Crystal, Symmetry, System, Functional, Result, expt.
Cu3CdAs4, I-42m, compare: mixture, RPBE, V_0 (RPBE) 22.90 Å³ per atom; formation energy computed using the RPBE functional 0.242 eV atom⁻¹, -
Cr15Ga, "Pm-3m, No. 221", -, r2SCAN, total magnetic moment per atom 0.19 μB per atom, -
Fr4SnTe4 (110), "I-42m, No. 121", -, r2SCAN+rVV10, surface energy σ 0.26 J/m2, -
Y4MgIrSi2 (321), "I4/mcm, No. 140", -, r2SCAN, surface energy σ 1.15 J/m2, -
MnCoGa, P-3m1, -, r2SCAN, D_calc 7.99 g/cm3; decomposition energy ΔE_d (compound minus competing phases) 19 meV atom⁻¹; E_coh per atom 3.83 eV atom⁻¹; density of states at the Fermi energy 0.51 per eV per atom, -
Fe6SiB (11-1), "P2_1/m, No. 11", -, r2SCAN, surface energy σ 1.96 J/m2, -
Ir2SiO7, "P2_1, No. 4", -, r2SCAN, volume per atom 12.2 Å³ per atom, -
szomolnokite (FeSO4·H2O), C2/c, -, r2SCANh, electronic band gap (r2SCANh hybrid meta-GGA) 3.12 eV; offset of the lowest direct bandgap above the fundamental bandgap with the r2SCANh hybrid functional 0.00 eV, -
PdTl6Te2, Fm-3m, -, r2SCAN+rVV10, volume per atom 29.8 Å³ per atom, -
Hf3SiO8 (100), "I-42m, No. 121", -, r2SCAN, surface energy σ 1.52 J/m2, -
vanadium monoxide, "Cmcm, No. 63", -, r2SCAN+U, largest atomic magnetic moment 2.11 Bohr magnetons; saturation magnetic polarisation J_s 0.00 T; energy of the lowest non-ferromagnetic order relative to the ferromagnetic state -508 meV per magnetic atom, -
HfZn3, Fm-3m, (221) surface, r2SCAN, surface energy σ 1.13 J/m2, -
Be13Si3B6C2 (1-12), "P1, No. 1", -, r2SCAN, surface energy σ 1.53 J/m2, -
NaCa2Ni2O6, "C2/c, No. 15", -, r2SCAN+U, formation energy -1.89 eV atom⁻¹, -
YCrRu (010), "Imma, No. 74", -, r2SCAN, surface energy σ 1.68 J/m2, -
YZrIrO6, "Pca2_1, No. 29", -, HSE06, formation energy -2.46 eV atom⁻¹, -
CrMnFeC, Pna21, (111) surface, r2SCAN, surface energy σ 2.28 J/m2, -
Zn5O4, I-4, -, r2SCAN+rVV10, computed min. direct gap 2.63 eV, -
W2RuSi3, "P3, No. 143", -, r2SCAN, formation energy -0.32 eV atom⁻¹, -
sulphur (4-3-11), "R-3, No. 148", -, r2SCAN+rVV10, surface energy σ 0.19 J/m2, -
Y6O8(O2), "C2/m, No. 12", -, r2SCAN, volume per atom 13.4 Å³ per atom, -
Sc2Be5C4, "P6_3/mmc, No. 194", -, r2SCAN, bulk modulus B 183 GPa, -
FeCoAl4, P4/mmm, -, r2SCAN, bulk modulus B 147 GPa, -
sodium cuprate(III), "Cmcm, No. 63", -, r2SCAN+U, volume per atom 12.9 Å³ per atom, NaCuO2 (C2/m): volume 11.44 Å³/atom (diffraction)